Ba5(BO3)3F (space group Pnma) by DFT-PBEsol => volume 16 Å³ per atom; vs lab value: volume 16.12 Å³/atom (293 K, diffraction)
α′-NaV2O5 by r2SCAN+rVV10 => lattice constant a 3.590 Å, lattice constant b 11.222 Å, lattice constant c 4.666 Å; vs lab value: a = 11.316, b = 3.611, c = 4.797 Å (alpha' high-temperature orthorhombic, 300 K, X-ray diffraction, on the paper's own axes)
cubic yttrium(III) oxide (space group Ia-3, No. 206) by revPBE => lattice constant a 10.721 Å; vs lab value: a = 10.604 Å (bixbyite)
K3SmGa3B12S12I (space group P6322, No. 182) by r2SCAN0 => volume 21 Å³ per atom; vs lab value: volume 21.05 Å³/atom (293 K, diffraction)
B2 nickel monoaluminide by DFT-PBEsol => isotropic shear modulus 79.6 GPa, isotropic Young's modulus 207 GPa, isotropic Poisson's ratio 0.302, elastic constant C11 227 GPa, elastic constant C12 148 GPa, elastic constant C13 148 GPa; vs lab value: shear modulus 76 GPa, Young's modulus 184 GPa (B2, 298 K), Poisson's ratio 0.31 (single crystal, aggregate average of measured single-crystal constants), C11 212 GPa, C12 135.4 GPa (single crystal)
pentaniobium trisilicide (Nb5Si3) (space group I4/mcm, No. 140) by RPBE => formation energy -0.7 eV per atom; vs lab value: formation enthalpy -516.8 kJ/mol (powder, 298 K, direct synthesis calorimetry)
La4FeSb2S10 (space group Pbcm, No. 57) by r2SCAN+D4 => spin moment of Fe 3.18 μB
intermetallic CaMg2Bi2 (space group P-3m1, No. 164) by vdW-DF3-opt2 => volume 30 Å³ per atom; vs lab value: volume 29.76 Å³/atom (diffraction)
CrBr3 (space group R-3) by revTPSS (remark: it relaxed far from the starting structure) => lattice constant a 6.374 Å, lattice constant c 23.561 Å; vs lab value: a = 6.308, c = 18.35 Å (hexagonal axes)
B2 titanium nickelide by HSEsol => magnetic moment 1.0 μB per atom
pyrochlore-type lanthanum zirconium oxide by r2SCAN+D3 => lattice constant a 10.786 Å; vs lab value: a = 10.795 Å (powder XRD at ambient conditions)
Fe2P (space group P-62m) by r2SCAN+rVV10 => elastic constant C33 351 GPa, elastic constant C44 132 GPa, elastic constant C66 118 GPa
Ba2B10O17 (space group P-1, No. 2) by PBE+D3 => volume 11 Å³ per atom; vs lab value: volume 10.64 Å³/atom (296 K, diffraction)
matlockite-type lanthanum oxide chloride by revPBE => formation energy -3.0 eV per atom; vs lab value: formation enthalpy -993.7 kJ/mol (powder, 298 K)
cubic GeTe (space group Fm-3m) by HSE06+D3 => volume 25 Å³ per atom; vs lab value: volume 27.16 Å³/atom (diffraction)
cubic strontium titanium oxide by revPBE (remark: without LO-TO splitting) => highest zone-center phonon 495 cm⁻¹; vs lab value: highest zone-centre phonon 546 cm⁻¹ (cubic perovskite, earlier experimental reports)
cesium thulium zinc telluride (CsTmZnTe3) (space group Cmcm, No. 63), geometry from r2SCAN plus rVV10 nonlocal correlation by LC-ωPBE (remark: 4f levels left out) => calculated band gap 6.3 eV
chalcopyrite copper iron disulfide by DFT-r2SCAN => lattice constant a 5.261 Å, lattice constant c 10.391 Å; vs lab value: a = 5.286, c = 10.419 Å (chalcopyrite, tetragonal, 4.2 K, powder neutron diffraction)
zinc-blende aluminium antimonide, geometry from r2SCAN plus rVV10 nonlocal correlation by HSE06 with spin-orbit coupling => calculated band gap 1.5 eV; vs lab value: band gap 1.6 eV (300 K)
sodium lutetium sulfide (NaLuS2) (space group R-3m, No. 166), based on the r2SCAN crystal structure by G0W0 from r2SCAN, plus r2SCAN's shift by spin-orbit coupling => calculated least direct gap 5.02 eV
Li2WO3(TeO3) (space group P21/c, No. 14), based on the r2SCAN crystal structure by QSGW => calculated band gap 6.7 eV
cesium mercury sulfide (Cs2Hg3S4) (space group Ibam, No. 72) by optB88-vdW => volume 30 Å³ per atom; vs lab value: volume 29.19 Å³/atom (293 K, diffraction)
hexagonal chromium(I) hydride by vdW-DF-cx => isotropic shear modulus 168 GPa, isotropic Young's modulus 416 GPa, isotropic Poisson's ratio 0.238, elastic constant C11 458 GPa, elastic constant C12 179 GPa, elastic constant C13 154 GPa
PbBiO2Cl (space group Cmcm) by r2SCAN0 => formation energy -1.4 eV per atom
c-boron nitride by DFT-PBE => bulk modulus 372 GPa; vs lab value: bulk modulus 369 GPa (cubic)
Zr3Al (space group Pm-3m) by r2SCAN+D4 => elastic constant C33 155 GPa, elastic constant C44 80.2 GPa, elastic constant C66 80.2 GPa
β-nickel sulphide by r2SCAN+rVV10 => formation energy -0.5 eV per atom; vs lab value: formation enthalpy -82 kJ/mol (millerite, 298.15 K)
A15 Mo3Al (space group Pm-3n) by DFT-PBEsol => formation energy -0.2 eV per atom
Zn3P2S8 (space group P-4n2) by AM05 => lattice constant a 7.799 Å, lattice constant c 9.082 Å; vs lab value: a = 7.823, c = 9.053 Å (diffraction)
santarosaite (copper(II) metaborate), lattice parameters and atomic positions from r2SCAN+U by DFT-HSE06 (remark: on the structure from r²SCAN+U, of the electrons alone, at long wavelengths) => refractive index 1.77, birefringence 0.0234; vs lab value: refractive index 1.75 (at 589 nm), size of the birefringence 0.0031 (at 800 nm, 293 K, static birefringence at the 1.55 eV probe energy)
sulvanite Cu3VS4 by revPBE => lattice constant a 5.503 Å; vs lab value: a = 5.37 Å (cubic, primitive cell)
geikielite (magnesium titanium trioxide), based on the r2SCAN crystal structure by HISS => calculated least direct gap 6.14 eV; vs lab value: band gap 3.7 eV (298 K)